First-principles data

With DFT (PBEsol), we obtain for monoclinic RhTeS2 (C2/m) (biaxial ε∥ = +1.6%, (001) plane) a volume of 21.1 Å³/atom.
With DFT (r2SCAN), we obtain for SiC (P3m1) (+3% biaxial strain in the (11-20) plane) a volume of 10.9 Å³/atom. In the lab, unstrained SiC (R3m) shows a volume of 10.33 Å³/atom (diffraction).
Calculations on trigonal Ti6O (P-31m) (uniaxial [0001] strain of +2.4%) with r²SCAN+rVV10 yield a volume of 15.3 Å³/atom. Experiment gives unstrained Ti6O (P-31m) a volume of 15.43 Å³/atom (diffraction).
With r²SCAN+rVV10, we obtain for Ga3VO7 (R3m) (+1% biaxial strain in the (11-20) plane) a volume of 11.9 Å³/atom.
With DFT (PBEsol), we obtain for rhombohedral PdPt2Bi2 (R-3m) a volume of 20.9 Å³/atom.
With sX-LDA, we obtain for tetragonal ScAlN2 (P4/mmm) (pressure: 3 GPa) a volume of 9.6 Å³/atom.
Calculations on CrB-type NbB (Cmcm) (biaxial ε∥ = +1.5%, (010) plane) with OFR2 yield a volume of 11.6 Å³/atom. Measurements on unstrained NbB (Cmcm) find a volume of 11.39 Å³/atom (diffraction).
With DFT (PBEsol), we obtain for monoclinic Li2SrI4 (C2/m) a volume of 37.6 Å³/atom.
Calculations on trigonal In2AlP3 (P-3m1) (biaxial ε∥ = -3%, (0001) plane) with DFT (r2SCAN) yield a volume of 18.5 Å³/atom.
With MACE-MPA-0 (machine-learned potential), we obtain for monoclinic Li3VO4 (C2/m) a volume of 8.9 Å³/atom. In the lab, Li3VO4 (Pmn21) shows a volume of 10.65 Å³/atom (diffraction).
Calculations on rhombohedral NaScCuAgCl6 (R3) with HSEsol+SOC yield a volume of 22.7 Å³/atom.
Calculations on tetragonal Ti2Pt2Pd2InAl (P-4m2) with DFT (PBEsol) yield a volume of 15.5 Å³/atom.
Calculations on monoclinic Au5Sn (C2/m) with DFT (r2SCAN) yield a volume of 18.4 Å³/atom. Measurements on Au5Sn (R32) find a volume of 17.88 Å³/atom (diffraction).
Calculations on anticotunnite Li2S with DFT (PBEsol) yield a volume of 14.0 Å³/atom. As measured, Li2S (Fm-3m) has a volume of 15.62 Å³/atom (diffraction).
Calculations on Zn2SiO4 phase II with SOGGA11 yield a volume of 11.9 Å³/atom. Experimentally, Zn2SiO4 (R-3) has a volume of 12.46 Å³/atom (diffraction).
With MEAM (force field), we obtain for face-centered cubic Pd (biaxial ε∥ = -0.75%, (111) plane) a volume of 14.6 Å³/atom. Experiment gives unstrained Pd (Fm-3m) a volume of 14.75 Å³/atom (diffraction).
With hybrid DFT (HSE06), we obtain for trigonal BaBi2O6 (P-31m) a volume of 17.3 Å³/atom.
With SOGGA, we obtain for orthorhombic BiSb3S4O4 (Amm2) a volume of 17.2 Å³/atom.
Calculations on orthorhombic Ba2Al3Sn (Pmm2) with N12 yield a volume of 29.7 Å³/atom.
With HISS, we obtain for L12 TiPd3 (biaxial ε∥ = -0.75%, (111) plane) a volume of 14.5 Å³/atom. When unstrained TiPd3 (Pm-3m) is measured, the volume is 13.94 Å³/atom (diffraction).
With DFT (PBEsol), we obtain for thortveitite (Sc2Si2O7) (C2/m) (+1% uniaxial strain along [001]) a volume of 11.5 Å³/atom. In the lab, unstrained Sc2Si2O7 (C2/m) shows a volume of 11.47 Å³/atom (diffraction).
With r²SCAN+SOC, we obtain for tetragonal MoNi2Ru (P4/mmm) a volume of 12.5 Å³/atom.
Calculations on trigonal Mg5ZnSe2Te4 (P3m1) with SCAN+rVV10 yield a volume of 29.8 Å³/atom.
With DFT-LDA, we obtain for trigonal YCuS2 (P3m1) a volume of 18.9 Å³/atom. When YCuS2 (Pnma) is measured, the volume is 21.06 Å³/atom (diffraction).